compound & symmetry & system & experiment & theory & remark & atomic volume [Å^3/atom] \\
\hline
Ba$_{2}$CoPtN (barium cobalt platinum nitride) & P4/mmm, no. 123 & - & - & HISS & - & 23 \\
zinc-blende GaN & F$\bar{4}$3m, no. 216 & - & GaN (P63mc): volume 11.52 Å³/atom (diffraction) & PET-OMat-S+D3(BJ) (machine-learned potential) & - & 12 \\
Bi$_{3}$Ga$_{3}$InP & Pmm2, no. 25 & - & - & vdW-DF-C09 & - & 30 \\
Ti$_{2}$Co$_{3}$NiAl$_{10}$ intermetallic & Amm2, no. 38 & -1.6% uniaxial strain along [010] & - & r2SCAN & - & 13 \\
CaMo$_{2}$O$_{5}$ (calcium molybdenum oxide) & Pmmn, no. 59 & - & - & r2SCAN & - & 13 \\
VInO$_{3}$ (vanadium indium oxide) & P6$_{3}$/mmc, no. 194 & - & - & PBEsol & - & 12 \\
Y$_{4}$Co$_{3}$Pt intermetallic & P4/mmm, no. 123 & - & - & r2SCAN & doubtful & 20 \\
Ti4Mo3 & Cm & at 5 GPa & - & EAM (force field) & - & 16 \\
Hf$_{5}$Mn$_{4}$Ru intermetallic & P4/mmm, no. 123 & - & - & HISS & doubtful: it relaxed to a cell whose proportions differ from the given one's by over 8% & 18 \\
TiRu$_{2}$Al$_{5}$ intermetallic & Pmmm, no. 47 & - & - & rMS-RPBEl & - & 15 \\
CaPb$_{2}$Hf$_{3}$O$_{9}$ (calcium lead hafnium oxide) & Cmmm, no. 65 & - & - & MACE-MPA-0 (machine-learned potential) & - & 14 \\
LuScSi & I4/mmm & -3% biaxial strain in the (001) plane & - & CHGNet 0.3.0 (machine-learned potential) & - & 21 \\
CuF2 & Cmce & - & CuF2 (P21/c): volume 11.57 Å³/atom (diffraction) & r²SCAN+D3(BJ) & not the ground state & 11 \\
Mo$_{3}$C (molybdenum carbide) & Pnma, no. 62 & - & - & HISS & - & 12 \\
Na$_{2}$Nb$_{2}$S$_{5}$Se & Cm, no. 8 & - & - & r2SCAN & - & 20 \\
C3H20N4Se10 & Fmm2 & - & - & HSE06+D3 & - & 16 \\
Mn$_{5}$Ga$_{2}$Ge (manganese gallium germanide) & I$\bar{4}$m2, no. 119 & -1% biaxial strain in the (001) plane & - & PBEsol & not the ground state & 12 \\
Pb2Cd2SSe3 & Cm & at 4.5 GPa & - & PET-MAD-S 1.6+D3(BJ) (machine-learned potential) & - & 23 \\
EuAgTeF & P4/nmm & +1.5% uniaxial strain along [110] & - & MACE-MPA-0 (machine-learned potential) & - & 23 \\
MgCr2O4 & Fd-3m & - & volume 10.32 Å³/atom (293 K, diffraction) & PBEsol & not the ground state & 10 \\
Ga$_{4}$AlAs$_{5}$ (gallium aluminum arsenide) & I$\bar{4}$, no. 82 & +1.5% biaxial strain in the (001) plane & - & r2SCAN & - & 23 \\
zircon-type ScVO4 & I41/amd & -3.6% uniaxial strain along [001] & unstrained ScVO4 (I41/amd): volume 11.72 Å³/atom (diffraction) & PET-MAD-S 1.6 (machine-learned potential) & - & 12 \\
InGa3N4 & Pmm2 & - & - & MS-B86bl & - & 13 \\
Be2SnGeAs4 & I-4 & - & - & r2SCAN & - & 21 \\